NbTiGe4 [F222]; r2SCAN; electronic density of states near the Fermi level (within about 0.2 eV): 0.326 states/eV per atom
TiAgAl2 [P4/mmm], at 3 GPa; PBE; electronic density of states near the Fermi level (within about 0.2 eV): 0.485 states/eV per atom; average band velocity magnitude at E_F: 4.540 10⁵ m/s
AlN [F-43m], +1% biaxial strain in the (111) plane; vdW-DF-C09; lowest zone-centre optic mode frequency (negative when imaginary): 633.4 cm⁻¹
CrYGe2 [Cmcm]; PET-OMat-S (machine-learned potential) (remark: without LO-TO splitting); maximum zone-center phonon frequency (no LO-TO splitting): 309 cm⁻¹
MoTiCSi [R3m]; PET-MAD-S 1.6 (machine-learned potential); polycrystalline shear modulus in the Voigt-Reuss-Hill approximation: 99.84 GPa; modulus of elasticity (Hill average): 252.7 GPa; elastic constant C11: 278.3 GPa; elastic constant C12: 99.82 GPa; elastic constant C13: 132.0 GPa; elastic constant C33: 351.4 GPa
KO3Br [R3m]; PBE+D3; conduction-band effective mass: 0.69 m₀
SnCdCu2O4 [P-3m1], biaxial ε_∥ = +0.75%, (0001) plane; PW91; electronic density of states near the Fermi level (within about 0.2 eV): 0.576 states/eV per atom; largest atomic spin magnetic moment: 0.000 Bohr magnetons
VZrHfSe6 [P3m1]; PBEsol; electronic density of states near the Fermi level (within about 0.2 eV): 0.511 states/eV per atom; spin polarisation of the electronic states near the Fermi level: 39.59 %; largest atomic spin magnetic moment: 1.766 Bohr magnetons
Pd3Nb4P8 [P-4m2]; PET-OMat-S (machine-learned potential) (remark: without LO-TO splitting); maximum zone-center phonon frequency (no LO-TO splitting): 347 cm⁻¹
chalcopyrite ZnGeAs2 [I-42d], -3% uniaxial strain along [001]; CHGNet 0.3.0 (machine-learned potential); mean atomic volume: 23.7 Å³ per atom [experiment: unstrained ZnGeAs2 (I-42d): volume = 22.40 Å³/atom (diffraction)]
Zn2CdSSe2 [P3m1]; PBEsol; calculated electronic band gap: 1.10 eV
epsilon-GaTe [P-6m2]; HSE06@PBE; calculated electronic band gap: 0.78 eV [experiment: GaTe (C2/m): band gap = 1.69 eV (298 K)]
InCd [Pmmn], -4.5% (001) biaxial strain, out-of-plane dimension fixed; PBE (remark: doubtful); average band velocity magnitude at E_F: 12.61 10⁵ m/s
NiCoSi4 [R-3m], uniaxial [1-100] strain of -0.5%; SevenNet-0 (machine-learned potential); E_strain: 0.052 meV atom⁻¹; applied uniaxial stress (σ > 0 for tension): -0.267 GPa
Ti2SnBaO6 [P4/mmm]; PBEsol (remark: doubtful); conduction-band effective mass: 0.61 m₀
CeSrO3 [P3m1], biaxial ε_∥ = -1%, (0001) plane; PBE; E_strain: 2.461 meV atom⁻¹; mean in-plane stress (negative in compression): -2.357 GPa